monoclinic GeSe in C2/m
functional: rev-vdW-DF2
bulk modulus: 30 GPa
experiment: GeSe (Pnma): bulk modulus 37.9 GPa

SrZnO2 in P3121, P substituting for O, 1 in 18
functional: r2SCAN meta-GGA
substitution energy: 4.9 eV

Zr2Ti2VN5 in I4mm, (110) surface, 6.5 Å film
functional: HSE06 hybrid DFT
remark: doubtful: it includes the strain energy of another functional's geometry
surface energy: 1.2 J/m²

trigonal Rb3HCl2 (10-10) surface in P-3m1, 11.7 Å slab
functional: HSE12
electron affinity: 0.8 eV

tetragonal BaPbSn2O6 in P4/mmm
functional: SevenNet-0 (machine-learned potential)
volume: 14 Å³ per atom

Ti2MoAu in Fm-3m, neutral Au vacancy, 32-atom cell
functional: r2SCAN meta-GGA
mean outward shift of the defect site's first shell of neighbours: -0.134 Å
largest shift of a host atom: 0.134 Å

monoclinic Hf2Zr2Co2In5 in P2/m
functional: SCAN+rVV10
density of states within about 0.4 eV of the Fermi level: 0.486 states/eV per atom

monoclinic In4Bi (001) surface in C2/m, 5.5 Å slab
functional: r2SCAN meta-GGA
work function: 3.9 eV

monoclinic ordered Mg0.5Zn0.5WO4 in P2
functional: DFT (PBEsol)
volume: 11 Å³ per atom

Bi4Sb2S2Te7, Cd replacing Bi (Cd_{Bi}) (site 2 of 4) in a sheet, 12.5% Cd-doped
functional: r2SCAN meta-GGA
remark: doubtful
work function: 5.6 eV

K5LiSbAs in R3m
functional: r2SCAN meta-GGA
calculated band gap: 1.0 eV

NiFe, (110) slab, approx. thickness: 10 Å, orientation: {110} (parent cubic basis), substitution: Mo for outermost Fe
functional: DFT (PBEsol)
density of states within about 0.2 eV of the Fermi level: 1.386 states/eV per atom
spin polarisation near the Fermi level: -29.58 %
largest spin moment on one atom: 2.504 μB

tetragonal PrRu2P2 (100) surface in I4/mmm, 6.0 Å slab
functional: DFT (PBEsol)
density of states within about 0.2 eV of the Fermi level: 1.534 states/eV per atom
spin polarisation near the Fermi level: 61.90 %
largest spin moment on one atom: 2.170 μB

tetragonal La2NiAl4Ge2 (101) surface in I4/mmm, 12.4 Å slab
functional: PET-OMat-S (machine-learned potential)
surface energy: 1.0 J/m²

W2AgCuAl8 in P312, Nb substituting for W (next to 9 Al and 3 Cu), 1 in 6
functional: PET-OMat-S (machine-learned potential)
substitution energy: -0.5 eV

hexagonal SrPtIn (10-10) surface in P-62m, 13.1 Å slab
functional: r2SCAN meta-GGA
surface energy: 0.8 J/m²

trigonal LiSrCrF6 in P312, neutral H interstitial (H_{i}), supercell size: 27 atoms
functional: DFT (PBEsol)
net spin moment of the cell: 10 μB

tetragonal ordered In0.5Ga0.5P in P-4m2, Sn replacing Ga (Sn_{Ga}) (site 3 of 3), on 1 of 8 sublattice sites
functional: HSE06 hybrid DFT
calculated widest gap near the Fermi level: 1.554 eV
calculated gap between filled and empty levels: 0.000 eV
experiment: undoped In0.5Ga0.5P (alloy, F-43m): band gap 1.9 eV (298 K, direct, random alloy (disordered Ga/In))

orthorhombic Cr3C2 in Cmcm, Mn replacing Cr (Mn_{Cr}) (site 1 of 2), on 1 of 18 sublattice sites
functional: AM05
remark: doubtful: it includes the strain energy of another functional's geometry
substitution energy: 0.1 eV

tetragonal CoSn4 (100) surface in P4/nbm, 12.4 Å slab
functional: SOGGA
remark: doubtful
density of states within about 0.2 eV of the Fermi level: 0.532 states/eV per atom

tetragonal FePtPdNi5 in P4/mmm, Co replacing Ni (Co_{Ni}) (next to 4 Fe and 8 Ni), on 1 of 20 sublattice sites
functional: DFT (PBEsol)
substitution energy: 0.1 eV

tetragonal BaSrCaTcO6 in I-4
functional: r2SCAN meta-GGA
density of states within about 0.4 eV of the Fermi level: 0.560 states/eV per atom
energy of mixing from Ba2CaTcO6 and Sr2CaTcO6 in the I4/m structure: 8.054 meV/atom

CdO in I4/m, (100) surface, 9.0 Å film
functional: HISS
remark: doubtful: it includes the strain energy of another functional's geometry
surface energy: 0.5 J/m²
experiment: CdO (Fm-3m): mean surface energy 0.5 J/m² (rough surface enthalpy from heat of dissolution of powder, heat of solution calorimetry)

monoclinic ordered Cd0.375Zn0.625S0.625Se0.375 in Pm, I replacing Se (I_{Se}) (next to 3 Cd and 1 Zn), on 1 of 6 sublattice sites
functional: MACE-MPA-0 (machine-learned potential)
substitution energy: 0.7 eV

orthorhombic Cd6SSe5 in Cmmm
functional: DFT-LDA
remark: doubtful: it includes the strain energy of another functional's geometry
energy of formation: -0.5 eV per atom

rhombohedral Y6MoO12 in R-3, S replacing O (S_{O}) (next to 4 Y), on 1 of 36 sublattice sites
functional: r²SCAN0
calculated widest gap near the Fermi level: 3.596 eV
calculated gap between filled and empty levels: 3.596 eV

Y4GaAsS2 in P2/m, P substituting for S (site 2 of 2), 1 in 8
functional: HSE06 hybrid DFT
substitution energy: 0.9 eV

tetragonal ordered In0.6Ga0.4N in I-4m2
functional: DD-RSH-CAM
calculated widest gap near the Fermi level: 1.127 eV
calculated gap between filled and empty levels: 1.127 eV

K4Pt2Te3Se in Cm
functional: r2SCAN meta-GGA
remark: doubtful
mean electron mass: 0.42 electron masses

Ba2MgS2I2 in I4/mmm, (100) surface, 7.4 Å film
functional: vdW-DF3-opt1
ionization potential: 4.4 eV

TaMo3Se8 in Pm
functional: r²SCAN+D3(BJ)
remark: doubtful: the average over energy may be far from the value at the Fermi level itself, and can even change the other way
density of states within about 0.4 eV of the Fermi level: 0.306 states/eV per atom

trigonal Pd2Cd5In in P3m1
functional: r2SCAN meta-GGA
remark: doubtful: the cell and its end members may not have kept one structure
energy of mixing from PdIn3 and PdCd3 in the Cmcm structure: -13.17 meV/atom